{"compound": "W₂Mo₂SeTe₇", "space_group": "P3m1", "method": "rev-vdW-DF2", "theoretical bandgap energy [eV]": 0.53}
{"compound": "TiSiO₄", "space_group": "I4̄", "system": "+1% biaxial strain in the (110) plane, other dimensions held", "method": "DFT-PBE", "remark": "doubtful", "hole conductivity effective mass (directional harmonic mean) [mₑ]": 1.678}
{"compound": "FeAl₂F₉", "space_group": "P3̄m1", "system": "-1% biaxial strain in the (0001) plane", "method": "PET-OMat-S (machine-learned potential)", "average volume per atom [Å³/atom]": 12.9}
{"compound": "Re2Ag", "space_group": "Cmmm", "method": "DFT (r2SCAN)", "volumetric mass density [g/cm3]": 17.48, "average nearest-neighbor distance [Å]": 2.696, "lattice parameter a [Å]": 3.912, "b-axis lattice constant [Å]": 11.55, "length of lattice vector c [Å]": 4.039, "mean first-shell distance at the Re site [Å]": 2.809}
{"compound": "B2 MnNi", "space_group": "Pm-3m", "system": "+1.2% biaxial strain in the (110) plane", "expt.": "unstrained MnNi (Pm-3m): volume 13.23 Å³/atom (diffraction)", "method": "PET-OMat-S (machine-learned potential)", "remark": "not the ground state", "average volume per atom [Å³/atom]": 12.5}
{"compound": "BiSb3Se3Te3", "system": "sheet", "method": "DFT-PBEsol", "remark": "doubtful", "ionization potential (IP) [eV]": 4.98}
{"compound": "Cd₃SeTe₂", "space_group": "C222", "system": "-4.5% biaxial strain in the (100) plane", "method": "DFT (r2SCAN)", "lattice parameter a [Å]": 4.776, "b-axis lattice constant [Å]": 7.270, "length of lattice vector c [Å]": 9.804, "volumetric mass density [g/cm3]": 6.550, "average nearest-neighbor distance [Å]": 2.738, "smallest first-neighbour distance of selenium [Å]": 2.681}
{"compound": "GeSnS4", "space_group": "I-4", "method": "DFT-PBEsol", "remark": "without LO-TO splitting", "highest Γ-point phonon frequency [1/cm]": 384}
{"compound": "MgZn₂S₃", "space_group": "P3m1", "method": "rSCAN", "theoretical bandgap energy [eV]": 2.90}
{"compound": "Ge3SSeTe", "space_group": "P3m1", "method": "DFT (LDA)", "theoretical minimum direct energy gap [eV]": 0.303}
{"compound": "Y₃AlN₄", "space_group": "Cmmm", "system": "Immm order with 42% unlike pairs", "method": "PET-MAD-S 1.6 (machine-learned potential)", "configurational energy (Cmmm ordering taken as zero) [meV per atom]": -0.411}
{"compound": "Ba2SrCaTi4O12", "space_group": "I4/mmm", "method": "DFT (LDA)", "lattice parameter a [Å]": 5.493, "length of lattice vector c [Å]": 15.51, "volumetric mass density [g/cm3]": 5.575, "average nearest-neighbor distance [Å]": 2.087}
{"compound": "vacancy-ordered double perovskite Rb2HfCl6", "space_group": "Fm-3m", "method": "DFT-PBE", "compression modulus [GPa]": 10}
{"compound": "PbMn₅SeTe₅", "space_group": "P3m1", "method": "RPBE", "net magnetization [μ_B/atom]": 2.06}
{"compound": "GaAlAsSb", "space_group": "P3m1", "system": "-0.8% uniaxial strain along [0001]", "method": "PET-OMAD-S (machine-learned potential)", "average volume per atom [Å³/atom]": 25.5}
{"compound": "KGaHg₂", "space_group": "F4̄3m", "method": "PET-MAD-S 1.6 (machine-learned potential)", "remark": "without LO-TO splitting", "highest Γ-point phonon frequency [1/cm]": 162}